First-principles data

1. Na2HgO2, (110) film, about 7 Å thick, with Pb for the outermost Hg: HSE06 CBM depth below vacuum 2.80 eV
2. R8 Ge (101̄0) (space group R3̄), hydrogen-terminated film, 9.4 Å thick: r2SCAN CBM depth below vacuum 4.14 eV
3. monoclinic SnGeSiN₄ (100) (space group P2₁/m), 14.2 Å thick layer: PBE+D3(BJ) CBM depth below vacuum 4.70 eV
4. orthorhombic Sr₃P₄ (010) (space group Fdd2), 12.9 Å thick layer: HSE06@PBE CBM depth below vacuum 2.02 eV
5. 2H-WS2 (space group P63/mmc), sheet, 3 layers: rev-vdW-DF2 CBM depth below vacuum 4.22 eV [measured: WS2 (R3m): electron affinity 3.62 eV (film, 1 layer, inverse photoemission with UPS)]
6. Sn3S2Te3Se, sheet: PBE+D3 (remark: doubtful) CBM depth below vacuum 5.29 eV
7. LiZnN, film, in (110) orientation,, thickness ~10 Å, In replacing the outermost Li atoms: rSCAN CBM depth below vacuum 3.31 eV
8. rhombohedral ScZnInO₄ (112̄0) (space group R3m), 8.6 Å thick layer: LDA CBM depth below vacuum 4.15 eV